With PBEsol, we obtain for LaPtSbO6 in P312 (remark: doubtful) a harmonic average of the effective mass of holes over crystal directions of 2.341 mₑ. Calculations on half-Heusler TiPtGe in F-43m (shear strain of +1.2% between the [001] and [110] directions) with DD-r2SCANH yield a calculated E_g (direct) of 2.303 eV. Calculations on DyLi2Pb in Fm-3m with HSE06 yield an average DOS within approximately ±0.2 eV of the Fermi level of 0.980 states/eV per atom, an electron spin polarization in an energy window around E_F of -89.11 % and a maximum local spin moment of 4.123 μB. With PBEsol, we obtain for A15 Nb3Au a cell volume per atom of 17.3 Å^3/atom. Measurements on it find a volume of 17.66 Å³/atom (diffraction). With PBE0, we obtain for KNi2IO6 in R3 (remark: not the ground state) a maximum local spin moment of 1.777 μB. Calculations on Zr4TiMg5 in P4/mmm with SevenNet-0 (machine-learned potential) yield a frequency of the lowest Γ-point optical mode (negative values denote imaginary frequencies) of 52.89 cm⁻¹. With HSE06, we obtain for Ni5Au2Sb in I4/mmm (remark: doubtful: it relaxed to a cell whose proportions differ from the given one's by over 8%) an average DOS within approximately ±0.2 eV of the Fermi level of 0.397 states/eV per atom. With PBEsol, we obtain for MnFeCo3Ni3 in Cccm (+2% equibiaxial strain in (001)) a cell volume per atom of 10.7 Å^3/atom.